DFT results

Q: What does PET-MAD-S 1.6 (machine-learned potential) give for NiMg<sub>2</sub>N<sub>2</sub> (C2/m) (+3% biaxial strain parallel to (001)) (remark: without LO-TO splitting)?
A: The top zone-centre optical mode is 712 cm⁻¹.

Task: estimate the GFN1-xTB (tight binding) result for In2Ga2As3Sb (P3m1) (+0.5% biaxial strain in the (0001) plane) (remark: without LO-TO splitting).
Answer: top zone-centre optical mode 245 cm⁻¹

Task: estimate the r²SCAN result for Ni2PtAg3Bi6 (R-3) (+0.5% biaxial strain in the (0001) plane) (remark: without LO-TO splitting).
Answer: top zone-centre optical mode 162 cm⁻¹

Task: estimate the EAM (force field) result for TiW<sub>2</sub>Ta (C2/m) (remark: without LO-TO splitting).
Answer: top zone-centre optical mode 285 cm⁻¹

Task: estimate the r²SCAN+D3(BJ) result for Sc<sub>2</sub>Se<sub>3</sub> (C2/m) (remark: without LO-TO splitting).
Answer: top zone-centre optical mode 306 cm⁻¹

Task: estimate the PBEsol result for baddeleyite (ZrO<sub>2</sub>) (remark: without LO-TO splitting).
Answer: top zone-centre optical mode 736 cm⁻¹
Experimentally, it has a highest zone-centre phonon of 757 cm⁻¹ (monoclinic, highest Raman-active mode, Raman spectroscopy).

Task: estimate the MACE-MPA-0 (machine-learned potential) result for CuNiZr (I4mm) (remark: without LO-TO splitting).
Answer: top zone-centre optical mode 202 cm⁻¹

Task: estimate the LDA result for I (P2/c) (-1% biaxial strain parallel to (001)) (remark: without LO-TO splitting).
Answer: top zone-centre optical mode 153 cm⁻¹
Experiment gives unstrained I (Cmce) a highest zone-centre phonon of 189.7 cm⁻¹ (Raman spectroscopy).